Computed values

Formula & Space group & System & Functional & Remark & Highest optical phonon frequency at Γ [cm⁻¹] & lab value \\
\hline
L12 Ni3Ge & Pm-3m & - & GGA-PBEsol & without LO-TO splitting & 297 & - \\
cubic rhenium trioxide & - & under an applied pressure of 10 GPa & GGA-PBEsol & without LO-TO splitting & 793 & - \\
RuCuAg2 & P3m1 & - & GGA-PBEsol & without LO-TO splitting & 239 & - \\
B2AsSb & P-4m2 & +2.4% biaxial strain in the (001) plane & PBE+D4 & without LO-TO splitting & 652 & - \\
ordered AlP0.5As0.5 & P3m1 & biaxial ε∥ = +1.2%, (11-20) plane & GGA-PBEsol & without LO-TO splitting & 404 & - \\
LiBSiO4 & I-4 & under an applied pressure of 15 GPa & GGA-PBEsol & without LO-TO splitting & 1024 & - \\
GaBAsSb & R3m & biaxial ε∥ = +0.8%, (0001) plane & GGA-PBEsol & without LO-TO splitting & 606 & - \\
GaTiY & P4/nmm & - & GGA-PBEsol & without LO-TO splitting & 252 & - \\
RuWHfC & P-6m2 & - & PET-OMAD-S (machine-learned potential) & without LO-TO splitting & 649 & - \\
YAlO3 & P3m1 & - & GGA-PBEsol & without LO-TO splitting & 730 & - \\
NbRuN2 & P-6m2 & - & GGA-PBEsol & without LO-TO splitting & 557 & - \\
NiHfGe & F-43m & - & GGA-PBEsol & without LO-TO splitting & 250 & - \\
Ta2Nb & P-3m1 & in the NbMo2 lattice & r²SCAN & without LO-TO splitting & 203 & - \\
hexagonal La2O3 & P-3m1 & at 7.5 GPa & GGA-PBEsol & without LO-TO splitting & 460 & La2O3 (P-3m1) at ambient pressure: highest zone-centre phonon 408 cm⁻¹ (single crystal, Raman spectroscopy) \\
antiperovskite InTi3C & - & in the Ti3AlC lattice & r²SCAN & without LO-TO splitting & 691 & - \\
ZnLa & Pm-3m & - & GGA-PBEsol & without LO-TO splitting & 123 & - \\
vacancy-ordered double perovskite cesium tellurium iodide & - & under an applied pressure of 1.5 GPa & MACE-MPA-0 (machine-learned potential) & without LO-TO splitting & 151 & - \\
Mg2CaAs2 & P-3m1 & - & GGA-PBEsol & without LO-TO splitting & 278 & - \\
fluorite-type lutetium dihydride & - & biaxial ε∥ = +2.25%, (001) plane & GGA-PBEsol & without LO-TO splitting & 1179 & unstrained LuH2 (Fm-3m): highest zone-centre phonon 1200 cm⁻¹ (powder, Raman spectroscopy) \\
hcp ruthenium & - & under an applied pressure of 1.5 GPa & EAM (force field) & without LO-TO splitting & 315 & - \\
α-titanium & - & - & PET-MAD-S 1.6 (machine-learned potential) & without LO-TO splitting & 191 & - \\
AlCuAgTi & P4mm & - & MACE-MPA-0 (machine-learned potential) & without LO-TO splitting & 296 & - \\
PtCu3 & Pm-3m & +1.5% biaxial strain in the (111) plane, other dimensions held & GGA-PBEsol & without LO-TO splitting & 226 & - \\
tetragonal platinum(II) sulfide & - & under an applied pressure of 5 GPa & PET-OMAD-S (machine-learned potential) & without LO-TO splitting & 485 & - \\
PtZrSi & F-43m & - & PET-OMAD-S (machine-learned potential) & without LO-TO splitting & 269 & - \\
NbFeSb & F-43m & at 6 GPa & PET-OMAD-S (machine-learned potential) & without LO-TO splitting & 275 & - \\
CsNaS & P4/nmm & at 0.5 GPa & GGA-PBEsol & without LO-TO splitting & 222 & - \\
LaScO3 & P-6m2 & at 6 GPa & GGA-PBEsol & without LO-TO splitting & 692 & - \\
AlGaInP3 & P3m1 & - & PET-OMAD-S+D3(BJ) (machine-learned potential) & without LO-TO splitting & 443 & - \\
ordered Zr0.5Hf0.5N & P-6m2 & - & MACE-MPA-0 (machine-learned potential) & without LO-TO splitting & 605 & - \\
antifluorite potassium hexachloroplatinate & Fm-3m & - & GGA-PBEsol & without LO-TO splitting & 345 & highest zone-centre phonon 346 cm⁻¹ (cubic, powder, Raman and INS) \\
CrB-type NbB & Cmcm & -1% uniaxial strain along [010] & SevenNet-0 (machine-learned potential) & without LO-TO splitting & 592 & - \\